Calculated properties

compound, space group, system, functional, remark, result, observed
Ge5Si2C3, No. 160, "(11-20) facet, 5.2-Å-thick slab", DFT (r2SCAN), doubtful: it includes the strain energy of another functional's geometry, surface energy per unit area 0.88 J m-2, -
SrGeTeS6, No. 149, "(11-20) facet, 6.3-Å-thick slab", DFT (PBE), "doubtful: the cells may differ in a second way, such as a distortion that only some of them made, so their differences needn't come from the stated change", mean nearest-neighbour distance 2.261 Å; extent of the slab's atomic coordinates along the surface normal 5.849 Å; shortest interatomic distance 2.030 Å, -
Ag3Al4, No. 12, "(100) facet, 5.7-Å-thick slab", MACE-MPA-0 (machine-learned potential), -, surface energy per unit area 0.82 J m-2, -
delta-TiN, -, "(110) facet, 8.9-Å-thick slab", WC, -, work function Φ 2.86 eV, TiN (Fm-3m): work function = 3.74 eV (approximate value)
Zn2SeTe, R3m, "neutral Zn vacancy (next to 1 Se and 3 Te), 28-atom cell", DFT (LDA), doubtful, total spin moment ms of the cell 0.000 Bohr magnetons, -
InB2P2As, No. 119, -, DFT (PBE), -, density of states within about 0.4 eV of the Fermi energy 0.050 states/eV per atom, -
beta-HgS, F-43m, "(110) surface, 10.4 Å film", DFT (PBEsol), -, calculated band gap 0.51 eV, "HgS (F-43m): optical gap = 0.54 eV (film, absorption edge from transmission and reflection)"
Ge5C, P-62m, "neutral C-on-Ge antisite (next to 1 C), 36-atom cell", DFT (PBE), -, mean outward relaxation of the nearest neighbours around the defect -0.342 Å; largest displacement magnitude among host-lattice atoms 0.365 Å, -
w-BN, -, "neutral oxygen interstitial, boron-rich, 36 atoms/cell", SevenNet-0+D3(BJ) (machine-learned potential), -, defect formation energy 4.69 eV, -
alpha-MgCl2, R-3m, -, WC, -, directionally averaged hole effective mass (harmonic mean) 1.232 m_0, -
BaSrPI, No. 160, "neutral vacant barium site, 28-site supercell, all Δμ = 0 relative to the elemental phases", SevenNet-l3i5+D3(BJ) (machine-learned potential), -, defect formation energy 3.61 eV, -
Li4CaMgSi2, No. 160, -, DFT (PBEsol), -, bulk modulus K 27 GPa, -
SrTiO3, No. 6, "bismuth dopant on a titanium site, 1 in every 6 substituted", DFT (PBE), -, total spin moment ms of the cell 0.995 Bohr magnetons; max. atomic spin moment ms 0.205 Bohr magnetons, -
SnGe7C4, No. 8, "gallium dopant on a carbon site (site 2 of 4), dopant: Ga, 25%", DFT (PBE), -, density of states within about 0.4 eV of the Fermi energy 0.170 states/eV per atom, -
LiBeAs, P4/nmm, "(100) surface, 11.3 Å film", SCAN, -, calculated lowest direct bandgap 1.973 eV, -
Sn4S4Te3Se, No. 156, "2D sheet, thickness of 2 layers", PBEsol+D3, -, cleaving energy 0.52 J m-2, -